Calculated properties

At the DFT-r2SCAN level, Ca₃As₂P in P-62m, No. 189 shows a formation energy of -1.29 eV/atom.
According to RPA@PBEsol, FeMo2Mn in F-43m (remark: doubtful: it includes the strain energy of another functional's geometry) has a formation energy of 0.12 eV/atom.
At the rMS-RPBEl level, NbCoSi in P4/nmm, No. 129 shows a formation energy of -0.69 eV/atom.
At the DFT-HSE06 level, AlGaS₅ in I-4, No. 82 shows a formation energy of -0.52 eV/atom.
At the DFT-r2SCAN level, PdAlO2 in R-3m shows a formation energy of -2.23 eV/atom.
According to optPBE-vdW, VW₃CN₃ in Amm2, No. 38 has a formation energy of -0.49 eV/atom.
According to DFT-PBEsol, HfLi₃CuZn in R3m, No. 160 has a formation energy of 0.09 eV/atom.
At the DFT-r2SCAN level, Y₃PdIn₂Al₃ in P-62m, No. 189 shows a formation energy of -0.74 eV/atom.
According to DFT (LDA), SnGe₈Si₃ in P3m1, No. 156 has a formation energy of 0.06 eV/atom.
According to BLYP, YIr2Al3 in P6/mmm (remark: doubtful: it includes the strain energy of another functional's geometry) has a formation energy of -0.89 eV/atom.
According to LAK, Ti₂MoAl in Fm-3m, No. 225 has a formation energy of -0.38 eV/atom.
According to DFT-r2SCAN, Cd₂LaS₃ in P-3m1, No. 164 has a formation energy of -1.23 eV/atom.
At the r2SCAN+D3(BJ)-ATM level, ordered Zn₀.₅Cd₀.₅Br₂ in P222₁, No. 17 (remark: doubtful: it includes the strain energy of another functional's geometry) shows a formation energy of -1.18 eV/atom.
At the MS1 level, gamma-Si₃N₄ shows a formation energy of -0.97 eV/atom. As measured, it has a formation enthalpy of -776 kJ/mol (powder, oxide melt drop solution calorimetry).
According to SevenNet-l3i5 (machine-learned potential), Sr₄AsBiO in I4mm, No. 107 has a formation energy of -1.55 eV/atom.
According to PET-OMAD-S (machine-learned potential), GaAlS₃ in R32, No. 155 has a formation energy of -0.83 eV/atom.
According to RPA@r2SCAN, NaAuO₂ in C2/m, No. 12 has a formation energy of -0.85 eV/atom.
According to r2SCAN+D4, Al5PAsSb3 in R3m (remark: doubtful: it includes the strain energy of another functional's geometry) has a formation energy of -0.34 eV/atom.
According to DFT (LDA), NbReS₃Se in P3m1, No. 156 (remark: doubtful: it includes the strain energy of another functional's geometry) has a formation energy of -0.76 eV/atom.
At the DFT (LDA) level, ordered Cd₀.₂₅Hg₀.₇₅S₀.₇₅Te₀.₂₅ in Pmn2₁, No. 31 shows a formation energy of -0.31 eV/atom.
According to DFT-r2SCAN, Mg6TaNbN6 in Amm2 has a formation energy of -0.95 eV/atom.
According to PET-OMAD-S (machine-learned potential), Pb₃Ge₇ in R3m, No. 160 has a formation energy of 0.18 eV/atom.
At the DFT-PBEsol level, Ti₄Pd in I4/mmm, No. 139 shows a formation energy of -0.25 eV/atom.
According to AM05, InSn₃ in I4/mmm, No. 139 (remark: doubtful: it includes the strain energy of another functional's geometry) has a formation energy of 0.00 eV/atom.